First-principles data

Calculations on tetragonal ordered Cd0.5Hg0.5Se [#115] with PET-MAD-S 1.6 (machine-learned potential) yield a B0 of 47 GPa.
With PET-OMAD-S (machine-learned potential), we obtain for orthorhombic PbGeSTe [#25] an E_f of -0.23 eV per atom.
With PBE+D3(BJ), we obtain for trigonal VWS2Se2 [#156] a volume per atom of 18.2 Å^3/atom.
With r2SCAN meta-GGA, we obtain for monoclinic Zn3S2Se [#8] (under uniaxial strain of -2.4% in the [100] direction) an average electron effective mass of 0.18 mₑ.
With MACE-MPA-0 (machine-learned potential), we obtain for tetragonal Mn2Co3Pd3 [#115] (remark: without LO-TO splitting) a highest-frequency Γ mode without LO–TO splitting of 219 1/cm.
Experiment gives C (P63/mmc) a C44 of 4.6 GPa (graphite) and a Poisson's ratio of 0.31 (graphite, polycrystal, 298 K, isotropic graphite, extrapolated to zero porosity). With optB88-vdW, we obtain for graphite (C) [#194] an elastic constant C44 of 8.12 GPa and a polycrystalline Poisson's ratio ν (Hill average) of 0.211.
With PBE+D3(BJ), we obtain for trigonal TaWS4 [#164] (+2.4% isotropic strain within the (0001) plane) a volume per atom of 18.9 Å^3/atom.
Calculations on double perovskite MgLa2TiO6 (under uniaxial strain of +2% in the [100] direction) with DFT (PBE) yield a longest O–X distance (X = first-shell neighbor) of 2.117 Å and an average Poisson strain of -0.603 %.
With RPBE, we obtain for hexagonal TiTaAlC [#187] (remark: doubtful: it includes the strain energy of another functional's geometry) a relative energy taking the P-3m1 atomic ordering with 0% unlike-species pairs as zero of -33.80 meV/atom.
With PBE+D3(BJ), we obtain for rhombohedral Zn2SbBr [#160] (same cell size and shape as Zn2AsBr) a calculated band gap Eg of 0.00 eV.
With SevenNet-l3i5+D3(BJ) (machine-learned potential), we obtain for trigonal CsRbSnF6 [#156] a volume per atom of 18.6 Å^3/atom.
When unstrained SrTiO3 (Pm-3m) is measured, the volume is 11.85 Å³/atom (diffraction). Calculations on cubic SrTiO3 [Pm-3m] (+2.4% biaxial strain in the (001) plane) with DFT (PBE) yield a volume per atom of 12.7 Å^3/atom.
With SevenNet-0 (machine-learned potential), we obtain for monoclinic WSnGe2O8 [#10] a min. optical phonon freq. at Γ (imag. as negative) of 93.59 1/cm.
With PBE+D3(BJ), we obtain for trigonal ordered W0.25Mo0.75S1.75Se0.25 [#156] a calculated smallest valence-to-conduction band gap at the same k-point of 1.245 eV.
Calculations on monoclinic Pt6Si5 [#11] (uniaxially strained by -3% along [010], zero transverse strain) with DFT (PBEsol) yield a density of states N(E) averaged over approximately EF ± 0.4 eV of 0.153 states/eV per atom, a ΔE vs. the undeformed cell of 11.29 meV/atom and a longitudinal stress in uniaxial tension (+) or compression (−) of -8.180 GPa.
As measured, Mg2Ge (Fm-3m) has a band gap of 0.57 eV (CaF2 type, indirect, optical). With GW (G0W0@PBE), we obtain for antifluorite Mg2Ge [#225] a calculated band gap Eg of 0.58 eV.